DFT results

formula	space group	case	functional	remark	result	expt.
YZr3Ir2	Pmc21	(010) surface	DFT-r2SCAN	-	work function φ 2.99 eV	-
GaAl2P3	P3m1	-	DFT-HSE06	-	calculated band gap 2.23 eV	-
monoclinic BaSi2O5	-	-	r2SCAN0	-	high-frequency dielectric constant ε∞ 2.49; minimum optical phonon frequency at q = 0 39 cm-1; highest Γ-point phonon frequency including LO–TO splitting 1219 cm-1	-
Ag4HgGe2S7	Cc	-	r2SCAN+rVV10	-	volumetric mass density 5.36 g/cm^3; energy above the convex hull of competing phases 4 meV per atom; atomisation energy per atom 3.36 eV per atom	density 5.321 g/cm³ (monoclinic, X-ray density)
InAlSb2	I-42d	-	r2SCAN+rVV10	-	magnetic moment per atom 0.00 μ_B/atom	-
TiTa4B6	Cmmm	(081) facet	DFT-r2SCAN	-	work function φ 4.68 eV	-
Zr3Si2	P4/mbm	(201) facet	DFT-r2SCAN	-	work function φ 3.94 eV	-
HfOS	P213	-	DFT-HSE06	-	min[E_CB2(k) − E_CB1(k)] for k near the CBM (HSE06, up to 5 eV) 0.04 eV	-
RbPrO2	R-3m	-	DFT-r2SCAN	-	r2SCAN-BTE κl ∥ a at 300 K 6.61 W m-1 K-1; lattice thermal cond. κ_latt ∥ b (T = 300 K, r2SCAN, Boltzmann eq.) 6.61 W m-1 K-1; c-axis κ_lat at 300 K from first-principles Boltzmann transport (r²SCAN) 2.80 W m-1 K-1; Λ50 at 300 K (phonon BTE, r2SCAN) 12.9 nm; isotopically pure average lattice thermal conductivity at 300 K (r2SCAN, BTE) 5.36 W m-1 K-1; 4ph scattering rate Γ_4ph normalised by the total rate for heat-carrying modes at 300 K (BTE with r2SCAN force constants) 14.0 %	-
beta-BiFeO3	Pnma	-	r2SCAN+U	-	largest local moment 3.95 μ_B; saturation magnetization 0.00 T; energy of the lowest non-ferromagnetic order relative to the ferromagnetic state -197 meV per magnetic atom	BiFeO3 (R3c): saturation magnetisation 0.01488 T (film, 298 K, weak ferromagnetism, maximum field 2387 kA/m); BiFeO3 (rhombohedrally distorted perovskite, R3c): ordered moment 4.11 μB (single crystal, for Fe)
Co2CuGe2	P-6m2	(11-22) facet	DFT-r2SCAN	perhaps lowered by a distortion	surface formation energy 1.02 J/m^2	-
Te4O9	R-3	-	HSE06+D3	-	magnetic moment per atom 0.00 μ_B/atom	-
Ti2Ni2In	P42/mnm	-	r2SCAN, with independent particles	-	thin-film extinction coefficient (k) at λ = 365 nm 2.85; n_film(365 nm) 2.51	-
Cu3MgO4	P4_2/m	-	r2SCAN+U	-	enthalpy of formation -1.28 eV per atom	-
MgSnAsP	I212121	-	AMSET without the carriers' screening of phonons (r2SCAN's bands fitted to HSE06's, with spin-orbit coupling)	-	n-type Seebeck coefficient S (10¹⁹ cm⁻³, 900 K, AMSET) -233 μV/K; polar optical phonon scattering rate of electrons in the pure crystal at 900 K 50.6 per ps; Fröhlich scattering fraction for electrons in the impurity-free crystal at 900 K 93 %; electrical conductivity σ calculated with AMSET for 10¹⁹ cm⁻³ electron doping at 900 K 166 S/cm	-
Cr2VO6	P4_2/mnm	-	DFT-r2SCAN	-	magnetic moment per atom 0.56 μ_B/atom	-
Cr3Si-type Nb3Sb	-	-	DFT-r2SCAN	-	modulus of rigidity 87 GPa; elastic modulus 225 GPa	-
Hg2CdSe2S	Cmc2_1	-	r2SCAN+rVV10	-	K0 56 GPa	-
Mg5Zn6	Cmmm	-	DFT-r2SCAN	-	width of the hyperbolic energy window 0.00 eV; chroma C* 2; perceptual lightness L* 92; CIELAB red–green component -1; CIELAB yellow-blue coordinate b* -2; smallest principal value of ħω_p 5.50 eV	-
LaTe2	Pma2	(210) facet	r2SCAN+rVV10	-	surface formation energy 0.59 J/m^2	-
α-HgS	-	temperature: 600, bands: hse06, doping: 20	Boltzmann transport at a constant relaxation time (r2SCAN's bands fitted to HSE06's, with spin-orbit coupling)	-	Seebeck coefficient at 600 K and a hole concentration of 10²⁰ cm⁻³ in the constant relaxation time approximation 312 μV/K; hole conductivity effective mass m*c (p = 10²⁰ cm⁻³, T = 600 K) 1.53 m₀; p-type Fermi surface complexity factor Nv*K* at 10²⁰ cm⁻³ and 600 K 2.2; (S²σ)_max for hole doping (CRTA, τ = 10 fs, T = 600 K) 30.1 μW/(cm K²); p-type PF_max (best axis, 600 K, τ = 10 fs) 38.2 μW/(cm K²); p-type power factor anisotropy at 600 K (best-axis peak over worst-axis value at the same doping) 2.8	-
CsRb(SH)2	I4/m	-	r2SCAN+rVV10	-	magnetic moment per atom 0.00 μ_B/atom	-
In3Te	Imma	-	r2SCAN+rVV10	-	modulus of rigidity 9 GPa; elastic modulus 24 GPa	-
Sc6SeS5	C2/m	-	DFT-r2SCAN	-	300 K resistivity of 8-nm-wide square nanowires from r2SCAN, corrected for spin-orbit interaction where applicable 51.2 μΩ·cm; Drude relaxation time at 300 K (r2SCAN, with any spin-orbit correction) 5.8 fs; ρph(77 K) from Ziman's formula (r2SCAN, with any SOC correction) 6.98 μΩ·cm; plasma frequency (r2SCAN, with any SOC correction) 4.31 eV; temperature coefficient of resistivity (TCR) due to electron-phonon scattering at 300 K 0.364 % per K; resistivity anisotropy ρ_max/ρ_min (r2SCAN, with any spin-orbit correction) 1.63	-